Crystal	Space group	System	Method	Remark	Top optical phonon [cm-1]	experiment
tetragonal Ga3InBa	I-4m2	+3% (001) biaxial strain	DFT-PBEsol	without LO-TO splitting	199	-
tetragonal Cu3Rh2	I4/mmm	8 GPa	DFT-r2SCAN	without LO-TO splitting	269	-
karelianite (V2O3)	-	biaxially strained by +2% in the (11-20) plane, cell otherwise fixed	PET-OMat-S (machine-learned potential)	doubtful: it relaxed to a cell whose proportions differ from the given one's by over 8%; without LO-TO splitting	616	-
B1 CsI	-	-	DFT-r2SCAN	without LO-TO splitting	62	CsI (Pm-3m): highest zone-centre phonon = 63.7 cm⁻¹ (give or take 1.7)
rhombohedral CsClF6	R-3	-	PBE0-1/3	without LO-TO splitting	602	-
tetragonal CdCu2GeTe4	I-42m	uniaxial [001] strain of +1.6%	DFT-r2SCAN	without LO-TO splitting	221	-
rhombohedral In7P6Sb	R3m	+4.5% [1-100]/[11-20] shear strain	PET-OMAD-S (machine-learned potential)	without LO-TO splitting	325	-
tetragonal PdPt2Ir	P4/mmm	cell parameters taken from CoPt2Pd	DFT-PBEsol	without LO-TO splitting	235	-
rhombohedral ordered Ga0.4Al0.6P0.6As0.4	R3m	biaxially strained by +1% in the (0001) plane, cell otherwise fixed	DFT-PBEsol	without LO-TO splitting	438	-
monoclinic TaLi3O4	C2/m	-	DFT-PBEsol	without LO-TO splitting	746	-
tetragonal InZn2YMg	I-4m2	-	PET-OMat-S (machine-learned potential)	without LO-TO splitting	252	-
HgBe3Se3Te	P3m1	-	PET-OMat-S (machine-learned potential)	without LO-TO splitting	525	-
orthorhombic Rh2Re	Cmcm	+1% (010) biaxial strain	DFT-PBEsol	without LO-TO splitting	250	-
Sn2PbSi	C2	-	PET-MAD-S 1.6 (machine-learned potential)	without LO-TO splitting	412	-
rhombohedral CO2	R-3m	6 GPa	r²SCAN+D3(BJ)	without LO-TO splitting	2355	CO2 (alpha-CO2 (cubic), Pa-3): highest zone-centre phonon = 2344 cm⁻¹ (film, 65 K, infrared transmission spectroscopy)
Nb2CrMn	Fm-3m	-	DFT (LDA)	without LO-TO splitting	271	-
monoclinic Pt3Ti2	C2/m	-	EAM (force field)	without LO-TO splitting	284	-
InAl3P3As	P3m1	on the lattice of InAl3P3Sb	DFT-r2SCAN	without LO-TO splitting	423	-
tetragonal In3BN2P2	P-4m2	-	DFT-PBEsol	without LO-TO splitting	635	-
hexagonal Ga3ScO6	P-6m2	-	DFT-PBEsol	without LO-TO splitting	789	-
triclinic PtSrSe6	P-1	-	DFT-PBEsol	without LO-TO splitting	235	-
GdPd2In	Fm-3m	+2% biaxial strain in the (001) plane, other dimensions held	DFT-r2SCAN	without LO-TO splitting	132	-
BaCa2LaNi	P4/mmm	-	DFT-PBEsol	without LO-TO splitting	188	-
CaMnF6	R-3	+0.5% biaxial strain in the (0001) plane	DFT-r2SCAN	doubtful: it relaxed to a cell whose proportions differ from the given one's by over 8%; without LO-TO splitting	632	-
rhombohedral SnCdPb2Se4	R3m	uniaxial [0001] strain of +1.6%	MACE-MPA-0 (machine-learned potential)	without LO-TO splitting	165	-
monoclinic WZrO4	Pc	-	DFT-HSE06	without LO-TO splitting	717	-
monoclinic AuSbO4	C2/c	-	DFT-PBEsol	without LO-TO splitting	689	-
V4FeMo3	Fmmm	-	DFT-r2SCAN	without LO-TO splitting	318	-
hexagonal Y2O3	P63/mmc	-	DFT-PBEsol	without LO-TO splitting	592	Y2O3 (Ia-3): highest zone-centre phonon = 592 cm⁻¹ (powder, Raman)
trigonal ordered Cd0.5Zn0.5S0.5Se0.5	P3m1	-0.8% (0001) biaxial strain	Stillinger-Weber (force field)	without LO-TO splitting	429	-
monoclinic MoTeS4	P2/m	biaxially strained by +3% in the (100) plane, cell otherwise fixed	rVV10	doubtful: it relaxed to a cell whose proportions differ from the given one's by over 8%; without LO-TO splitting	287	-
tetragonal ordered Mg0.4Hg0.2Zn0.4S	I-4m2	1.5 GPa	DFT-r2SCAN	without LO-TO splitting	404	-